Simulation summary

Q: What does rVV10 give for CsGdCdSe3 (space group Cmcm) (remark: in its own antiferromagnetic order)?
A: The net moment is 0.00 μB/atom.

Task: estimate the r²SCAN result for Ce3Pd3Bi4 (space group I-43d).
Answer: lattice constant a 10.106 Å
When it is measured, a = 10.058 Å (cubic Y3Sb4Au3 type, XRD).

Q: What does TASK give for rock salt chromium mononitride (single point on the r2SCAN geometry)?
A: The computed band gap is 0.00 eV.

Task: estimate the HSE06+D3 result for inverse spinel NFO (space group Imma, #74) (remark: D3 may have made this false).
Answer: computed least direct gap 3.10 eV